Calculated properties

At the r2SCAN level, Ba2 La1 Li2 P2 in #166 shows a magnetic moment per atom of 0.17 Bohr magnetons per atom.
At the BEEF-vdW level, Al4 Sr1 Tb1 in #166 (remark: 4f moments left out) shows a magnetic moment per atom of 0.00 Bohr magnetons per atom.
At the r2SCAN level, B1 Li1 O6 Si2 in #5 shows a magnetic moment per atom of 0.00 Bohr magnetons per atom.
According to r2SCAN, hexagonal GdPdAl has a magnetic moment per atom of 2.46 Bohr magnetons per atom.
According to r2SCAN, bridgmanite (MgSiO3) in Pnma has a magnetic moment per atom of 0.00 Bohr magnetons per atom.
According to rev-vdW-DF2, Ge1 I2 La2 in #166 has a magnetic moment per atom of 0.00 Bohr magnetons per atom.
According to r2SCAN, Ir2 Ni1 Os1 in #139 has a magnetic moment per atom of 0.00 Bohr magnetons per atom.
According to PBE, Ni1 Sn3 Sr1 in #107 has a magnetic moment per atom of 0.00 Bohr magnetons per atom.
According to PBE, C1 Pa1 in #225 has a magnetic moment per atom of 0.00 Bohr magnetons per atom.
According to r2SCAN, Er1 Ru1 Si1 in #62 (remark: 4f moments left out) has a magnetic moment per atom of 0.00 Bohr magnetons per atom. When Er1 Ru1 Si1 (Pnma) is measured, the saturation moment per atom is 2.1 μB (orthorhombic, 3 K, magnetization).
At the r2SCAN level, La2 O2 P1 in #64 shows a magnetic moment per atom of 0.00 Bohr magnetons per atom.
At the r2SCAN+rVV10 level, Ba3ZrTi2O9 in Cm shows a magnetic moment per atom of 0.00 Bohr magnetons per atom.